Calculated properties

We ran GGA-PBEsol on mercurous nitrate (HgNO3) (space group R3m, rhombohedral) and found that its E_f is -0.25 eV/atom.
When LuIn3 intermetallic (space group Pm-3m, cubic) is calculated with LDA, the E_f is -0.42 eV/atom.
We ran LDA on HfTi2Nb2N5 (space group R3m) (remark: doubtful: it includes the strain energy of another functional's geometry) and found that its E_f is -1.86 eV/atom.
When GeRu2Si (space group P2_1, monoclinic) is calculated with PET-OMat-S (machine-learned potential), the E_f is -0.42 eV/atom.
When sodium bismuth sulfide (NaBiS2) (space group I4_1/amd, tetragonal) is calculated with GGA-PBE, the E_f is -0.74 eV/atom.
We ran GGA-PBE on CdHg2SeTe2 (space group I-4m2, tetragonal) and found that its E_f is -0.25 eV/atom.
We ran SevenNet-0+D3(BJ) (machine-learned potential) on wurtzite cadmium selenide and found that its E_f is -0.57 eV/atom. As measured, CdSe (P63mc) has a formation enthalpy of -140 kJ/mol (298 K, thermochemical tables).
We ran LDA on Ti4TaC2N3 (space group R3m) and found that its E_f is -1.78 eV/atom.
When Hf5Al2C3 (space group R-3m) is calculated with SevenNet-l3i5 (machine-learned potential), the E_f is -0.79 eV/atom.
When Au6BrClCr2O8 (space group P4mm, tetragonal) is calculated with revTPSS (remark: doubtful: it includes the strain energy of another functional's geometry), the E_f is -0.31 eV/atom.
When L12 GaPt3 is calculated with PET-OMat-S (machine-learned potential), the E_f is -0.44 eV/atom. Measurements on GaPt3 (Pm-3m) find a formation enthalpy of -165 kJ/mol (powder, direct synthesis calorimetry at 1373 K).
When the zinc chromium gallium oxide Zn2CrGaO5 (space group P6_3/mmc, hexagonal) is calculated with PBE+U, the E_f is -2.05 eV/atom.
We ran r²SCAN+D3(BJ) on CdGa2Pb2 intermetallic (space group Cmmm, orthorhombic) and found that its E_f is 0.20 eV/atom.
We ran MACE-MPA-0 (machine-learned potential) on AsBGaN (space group P3m1, trigonal) and found that its E_f is -0.20 eV/atom.
We ran MACE-MPA-0+D3(BJ) (machine-learned potential) on the scandium gallium nitride ScGa2N3 (space group Imm2, orthorhombic) and found that its E_f is -0.94 eV/atom.
We ran GGA-PBE on NbO6Pb2Sb (space group Amm2, orthorhombic) (remark: doubtful: it includes the strain energy of another functional's geometry) and found that its E_f is -1.66 eV/atom.
We ran GGA-PBEsol on YIn2 intermetallic (space group P4/nmm, tetragonal) and found that its E_f is -0.41 eV/atom.
When Ge3Sb4 (space group Fd-3m, cubic) is calculated with PET-OMAD-S (machine-learned potential), the E_f is 0.32 eV/atom.
We ran GGA-PBEsol on NaLiSe2 (space group P-6m2) and found that its E_f is -0.82 eV/atom.
When Pb4S3Se (space group R-3m) is calculated with WC (remark: doubtful: it includes the strain energy of another functional's geometry), the E_f is -0.56 eV/atom.
When the hafnium niobium nitride HfNb3N4 (space group Imm2, orthorhombic) is calculated with PET-OMat-S (machine-learned potential), the E_f is -1.25 eV/atom.
When the indium gallium aluminum nitride InGa3Al4N8 (space group Pm, monoclinic) is calculated with GGA-PBEsol, the E_f is -0.96 eV/atom.
We ran GGA-PBEsol on LiNaNbS6V (space group R3, rhombohedral) (remark: doubtful: it includes the strain energy of another functional's geometry) and found that its E_f is -0.93 eV/atom.
We ran GGA-PBEsol on the indium aluminum antimonide InAlSb2 (space group P-4m2, tetragonal) and found that its E_f is -0.09 eV/atom.
When rock salt lanthanum nitride is calculated with WC, the E_f is -1.36 eV/atom. As measured, LaN (Fm-3m) has a formation enthalpy of -316.9 kJ/mol (powder, 298 K, oxide melt solution calorimetry).
We ran rev-vdW-DF2 on the manganese iron selenide MnFeSe2 (space group P-4m2, tetragonal) and found that its E_f is -0.29 eV/atom.
We ran GGA-PBEsol on S3SeSnW (space group P3m1, trigonal) (remark: doubtful: it includes the strain energy of another functional's geometry) and found that its E_f is -0.38 eV/atom.
When CsYHf2O6 (space group P4/mmm) is calculated with SCAN (remark: doubtful: it includes the strain energy of another functional's geometry), the E_f is -3.46 eV/atom.
When ScTiCu2 (space group Pmm2) is calculated with GGA-PBEsol, the E_f is -0.14 eV/atom.
We ran MACE-MPA-0+D3(BJ) (machine-learned potential) on the yttrium scandium nitride YSc2N3 (space group P-3m1, trigonal) and found that its E_f is -2.00 eV/atom.
When InGa2AlSb4 (space group Cm) is calculated with MACE-MPA-0 (machine-learned potential), the E_f is -0.15 eV/atom.
We ran PET-MAD-S 1.6 (machine-learned potential) on CGeTa2 (space group R-3m, rhombohedral) and found that its E_f is -0.50 eV/atom.